Calculated properties

ordered Sc0.5Ga0.5N in C2/m, same cell size and shape as ScInN2 | GGA-PBE | theoretical band gap E_g: 1.09 eV
Heusler MnCo2Si in Fm-3m | r²SCAN | total magnetic moment per atom: 1.25 μ_B/atom [lab value: saturation moment per atom 1.25 μB (Heusler L2_1, low temperature magnetometry)]
wurtzite GaSb, -1.5% strain applied along the [11-20] axis | GGA-PBEsol | mean ε_trans: 0.383 %
NaLiClBr in R3m, -1.5% uniaxial strain along [0001] | PET-MAD-S 1.6 (machine-learned potential) | atomic volume: 21.1 Å³ per atom
cubic BaTiO3 in Pm-3m, +3% biaxial strain in the (001) plane, other dimensions held | GGA-PBE | electron band mass: 0.65 m_0 [lab value: BaTiO3 (P4mm): electron mass 6.5 m_e (n-type)]
As3AlB2N6 in Amm2 | r²SCAN (remark: doubtful) | density of electronic states g(E) within roughly 0.4 eV on either side of the Fermi level: 0.233 states/eV per atom
Li5F3Cl2 in R-3m | rev-vdW-DF2 | electron band mass: 0.70 m_0
β-Fe2PO5, -0.5% strain applied along the [110] axis | PET-OMat-S (machine-learned potential) | ΔE vs. the undeformed cell: 0.168 meV per atom | uniaxial tensile stress (negative in compression): -0.894 GPa
Lu2CoAl8 in P4/mmm, +1.5% shear strain between [100] and [001] | GGA-PBEsol | average nearest-neighbour interatomic distance: 2.695 angstrom | shortest Co–neighbor distance in the first coordination shell: 2.425 angstrom | longest Co bond length in the first coordination shell: 2.449 angstrom
Ba2OI2 in Ibam, ε_biax = -1.5% in the (001) plane | GGA-PBE | longest Ba bond length in the first coordination shell: 2.540 angstrom | strain component in the direction normal to (001): 0.788 %
Sr2MnFeO6 in P4/mmm, ε_biax = +1.6% in the (100) plane | PW91 | total magnetic moment per atom: 0.71 μ_B/atom
Cu4V2O7 in C2221 | r²SCAN | total magnetic moment per atom: 0.00 μ_B/atom
NbWS2Se2 in P3m1 | LDA (VWN) | density of electronic states g(E) within roughly 0.2 eV on either side of the Fermi level: 0.465 states/eV per atom
Cu4ScGa3O8 in P-3m1 | GGA-PBEsol | electron band mass: 0.50 m_0
Pb2SnZrO6 in P4/mmm, P = 12 GPa | GGA-PBEsol | atomic volume: 13.0 Å³ per atom
NaV2O5 in Pmmn, initial space group Pmmn | r2SCAN0 | largest local spin magnetic moment μ_spin: 0.669 Bohr magnetons
TiTa2Al9 in Fmmm | GGA-PBEsol | lowest optical phonon frequency at Γ (imaginary shown as negative): 100.7 cm⁻¹
CdHgZn2S4 in P3m1, +2% biaxial strain in the (0001) plane | r²SCAN | ΔE vs. the undeformed cell: 5.514 meV per atom | mean in-plane stress (negative in compression): 2.023 GPa
σ-Ta2Al, P = 5 GPa | r²SCAN | relative volume variation: -2.538 %
ordered Mg0.25Zn0.75S in P3m1, ε_biax = +3% in the (0001) plane | MACE-MPA-0+D3(BJ) (machine-learned potential) | lowest optical phonon frequency at Γ (imaginary shown as negative): 52.75 cm⁻¹
Ta3VO10 in Pm, P = 20 GPa | r²SCAN | cell length a: 3.789 angstrom | b lattice parameter: 3.683 angstrom | cell length c: 12.39 angstrom | volumetric mass density: 7.240 g/cm^3 | average nearest-neighbour interatomic distance: 1.821 angstrom | shortest V–neighbor distance in the first coordination shell: 1.603 angstrom
SrZrO3 in Pnma | GGA-PBE | volumetric mass density: 5.317 g/cm^3 | average nearest-neighbour interatomic distance: 2.199 angstrom | cell length a: 5.882 angstrom | b lattice parameter: 8.264 angstrom | cell length c: 5.830 angstrom | smallest separation between any zirconium atom and another atom: 2.114 angstrom [lab value: density 5.48 g/cm³, a = 4.101 Å (perovskite, on the paper's own axes)]
α-Ta, [110], [001] shear strain component = +2.25% | AM05 | theoretical band gap E_g: 0.00 eV [lab value: unstrained Ta (Im-3m): band gap 0 eV (a metal, no gap)]
laitakarite (Bi4Se3) in R-3m, ε_biax = -0.8% in the (0001) plane | GFN1-xTB (tight binding) | ΔE vs. the undeformed cell: 0.776 meV per atom | mean in-plane stress (negative in compression): -0.564 GPa